Calculated properties

[hybrid DFT (HSE06)] Rb3NbSe3Te (R3m, no. 160): computed largest gap near E_F = 2.596 eV, computed occupied-unoccupied gap = 2.596 eV
[DD-RSH-CAM] Na5CuO2Te (P4/mmm, no. 123): computed largest gap near E_F = 3.743 eV, computed occupied-unoccupied gap = 3.743 eV
[BEEF-vdW] Ga2Al9InP6Sb6 (P1, no. 1), close dopant pair: computed largest gap near E_F = 0.629 eV, computed occupied-unoccupied gap = 0.629 eV
[DFT (LDA)] In2Ga2Al3N7 (Cm, no. 8): computed largest gap near E_F = 1.419 eV, computed occupied-unoccupied gap = 1.419 eV
[DFT (PBEsol)] Zn7S6Se (R3m), neutral S vacancy (site 3 of 6), 42-atom cell: computed largest gap near E_F = 1.479 eV, computed occupied-unoccupied gap = 1.479 eV
[hybrid DFT (HSE06)] Cd5HgTe6 (P1, no. 1), Mn_Cd center (site 4 of 5), site fraction 1/10: computed largest gap near E_F = 1.163 eV, computed occupied-unoccupied gap = 1.163 eV, total magnetization of the cell = 5 Bohr magnetons, highest spin moment of any atom = 4.643 Bohr magnetons
[TASK] chalcopyrite AgInS2: computed largest gap near E_F = 1.555 eV, computed occupied-unoccupied gap = 1.555 eV [experimental value: band gap 1.9 eV (chalcopyrite, 298 K, low-temperature form)]
[hybrid DFT (HSE06)] Mg4Zn4S7Se (P3m1, no. 156), Bi_Zn center (site 4 of 4), site fraction 1/12: computed largest gap near E_F = 1.506 eV, computed occupied-unoccupied gap = 1.256 eV, total magnetization of the cell = 1 Bohr magnetons, highest spin moment of any atom = 0.329 Bohr magnetons
[hybrid DFT (HSE06)] Sc2InGaN4 (Pmmm, no. 47), V_In× center, cell size N_atoms = 32 (remark: doubtful: a missing or small moment may come from starting with too little spin, or none): computed largest gap near E_F = 1.228 eV, computed occupied-unoccupied gap = 0.000 eV
[r²SCANh] PtSi4P4 (P1, no. 1): computed largest gap near E_F = 0.510 eV, computed occupied-unoccupied gap = 0.510 eV
[hybrid DFT (HSE06)] Li3Tl12SF14 (P1, no. 1): computed largest gap near E_F = 1.798 eV, computed occupied-unoccupied gap = 0.114 eV, highest spin moment of any atom = 0.391 Bohr magnetons
[DFT (r2SCAN)] Ca2MgS3 (P-3m1, no. 164), Sb_Mg center, site fraction 1/4 (remark: doubtful: the moment doesn't fit the electron count, so bands are partly filled on this k-mesh): computed largest gap near E_F = 1.808 eV, computed occupied-unoccupied gap = 0.000 eV
[HSE12] Al2BP2As (I-4m2): computed largest gap near E_F = 1.675 eV, computed occupied-unoccupied gap = 1.675 eV
[hybrid DFT (HSE06)] lakargiite (CaZrO3), Si_O center (3-fold site), site fraction 1/24: computed largest gap near E_F = 2.276 eV, computed occupied-unoccupied gap = 1.404 eV, total magnetization of the cell = 2 Bohr magnetons
[hybrid DFT (HSE06)] Hf4ZrS8Te2, Cl_S center (site 2 of 4) in a sheet, site fraction 1/24: computed largest gap near E_F = 0.642 eV, computed occupied-unoccupied gap = 0.000 eV
[mBEEF] HfGeO4 (C2/c), Ag substituting for Hf, 1 in 4: computed largest gap near E_F = 3.703 eV, computed occupied-unoccupied gap = 0.235 eV
[M06-2X] Ag2ZnSiS4 (Pc), Se substituting for S (site 2 of 4), 1 in 16: computed largest gap near E_F = 5.477 eV, computed occupied-unoccupied gap = 5.477 eV [experimental value: undoped Ag2ZnSiS4 (Pc): optical gap 3.28 eV]
[r²SCAN0] Mg3Zn3S4Se2 (Cm, no. 8), V_Zn× center (site 2 of 3), cell size N_atoms = 36: computed largest gap near E_F = 3.155 eV, computed occupied-unoccupied gap = 3.155 eV
[evGW0@r²SCAN] epsilon-In2S3, Co_In center, site fraction 1/12: computed largest gap near E_F = 1.521 eV, computed occupied-unoccupied gap = 1.521 eV [experimental value: undoped In2S3 (β, I41/amd): band gap 2.1 eV (indirect)]
[rSCAN] MgCd2Se3 (C2/m, no. 12), Tl_Cd center (site 1 of 3), site fraction 1/12 (remark: doubtful: the k-points may have missed a band edge, or a crossing of bands): computed largest gap near E_F = 0.709 eV
[MGGAC] rhombohedral LaGaO3 (R-3c), Gd substituting for La, 1 in 8: computed largest gap near E_F = 4.727 eV, computed occupied-unoccupied gap = 4.727 eV [experimental value: undoped LaGaO3 (Pnma): band gap 4.4 eV]
[evGW0@r²SCAN] Sr6SeTe5 (C2/m), Bi substituting for Te (site 1 of 3), 1 in 15 (remark: doubtful): computed largest gap near E_F = 1.139 eV
[hybrid DFT (HSE06)] TiRuO3 (R-3, no. 148): computed largest gap near E_F = 1.607 eV, computed occupied-unoccupied gap = 1.607 eV
[DFT (PBEsol)] CaZnO2 (Pnma, no. 62), V_O× center (6-fold site), cell size N_atoms = 32: computed largest gap near E_F = 1.416 eV, computed occupied-unoccupied gap = 1.416 eV
[r²SCANh] GeS2O8 (C2/m), N substituting for O (site 2 of 3), 1 in 24: computed largest gap near E_F = 2.650 eV, computed occupied-unoccupied gap = 2.650 eV, total magnetization of the cell = 1 Bohr magnetons, highest spin moment of any atom = 0.531 Bohr magnetons
[PBEsol+D3(BJ)] Ba2CdPoO6 (Fm-3m): computed largest gap near E_F = 1.491 eV, computed occupied-unoccupied gap = 0.000 eV
[hybrid DFT (HSE06)] B4P3As (Amm2, no. 38), V_B× center (next to 1 As and 3 P), cell size N_atoms = 32 (remark: doubtful: the moment doesn't fit the electron count, so bands are partly filled on this k-mesh): computed largest gap near E_F = 0.221 eV, computed occupied-unoccupied gap = 0.000 eV, total magnetization of the cell = 1.247 Bohr magnetons, highest spin moment of any atom = 0.193 Bohr magnetons
[AM05] Na2AgTlF6 (R3): computed largest gap near E_F = 1.937 eV, computed occupied-unoccupied gap = 0.934 eV
[r²SCANh] KHgC3N3S3 (P21/m): computed largest gap near E_F = 2.994 eV, computed occupied-unoccupied gap = 2.994 eV
[hybrid DFT (HSE06)] In3Ga5P2As6 (P1, no. 1), Mg_In center (site 3 of 3), site fraction 1/6: computed largest gap near E_F = 0.763 eV, computed occupied-unoccupied gap = 0.000 eV
[r²SCAN+D3(BJ)-ATM] triclinic BiTaO4, La_Ta center (site 1 of 2), site fraction 1/4: computed largest gap near E_F = 1.920 eV, computed occupied-unoccupied gap = 1.508 eV [experimental value: undoped BiTaO4 (P-1): band gap 3.06 eV (powder, UV-vis diffuse reflectance)]
[DFT (LDA)] Li2H4O2BrI (Pmm2, no. 25), I_Br× center, cell size N_atoms = 40: computed largest gap near E_F = 3.486 eV, computed occupied-unoccupied gap = 3.486 eV